| formula | symmetry | case | theory | remark | result | expt. |
|---|---|---|---|---|---|---|
| GeI3Br4 | Amm2 | - | r2SCAN+rVV10 | - | formation energy -0.38 eV/atom | - |
| Ba8Sr7Bi8ZnIn8O48 | P1 | - | B3LYP | - | formation energy -1.94 eV/atom | - |
| α-Bi2O3 | - | - | HSE06+D3 | - | volume 15.9 Å³/atom | volume = 16.47 Å³/atom (diffraction) |
| Sr2GeO4 | Pna21 | (001) surface | r2SCAN | - | surface energy 0.90 J/m2 | - |
| Ti6Si2B | P-62m | - | PBEsol | - | magnetic moment 0.00 μB/atom | - |
| MnBe3 | P4/mmm | - | r2SCAN | - | density 3.93 g/cm³; energy above competing phases 72 meV/atom; cohesive energy 3.77 eV/atom; states at Fermi level 0.32 per eV per atom | - |
| Ho2CdSb4 | P-4m2 | - | r2SCAN+rVV10 | - | bulk modulus 63 GPa | - |
| ZnInAlTe4 | I-4 | (101) surface | r2SCAN+rVV10 | may be polar | surface energy 0.47 J/m2 | - |
| NaMnAsO4 | Pnma | (010) facet | r2SCAN+rVV10 | about 0.7 eV less on a face of like energy | semilocal electron affinity 2.91 eV; semilocal ionisation energy 4.71 eV | - |
| Ni2GeO4 | Fd-3m | (100) surface | r2SCAN | - | ionization potential 6.50 eV | - |
| Sr3Zn4Ga4 | Immm | - | r2SCAN | - | density 5.31 g/cm³; energy above competing phases 29 meV/atom; cohesive energy 2.47 eV/atom; states at Fermi level 0.45 per eV per atom | - |
| NdRh3Sb2 | C2/m | - | r2SCAN | - | density 9.79 g/cm³; energy above competing phases -17 meV/atom; states at Fermi level 0.32 per eV per atom | - |
| ZnAlAsS | Pca21 | (010) facet | the study of adsorption in HSE06+D4 (starting from r2SCAN's structures) | - | adsorption energy of S by HSE06+D4 0.98 eV | - |
| Lu2V2O7 | P-1 | v_V× center | r2SCAN+U | - | change of the net moment by a vacancy -5 μB | - |
| YInSe3 | I41/amd | - | HSE06 | - | formation energy -1.35 eV/atom | - |
| V7Mo | R-3m | (01-12) facet | r2SCAN | - | surface energy 2.53 J/m2 | - |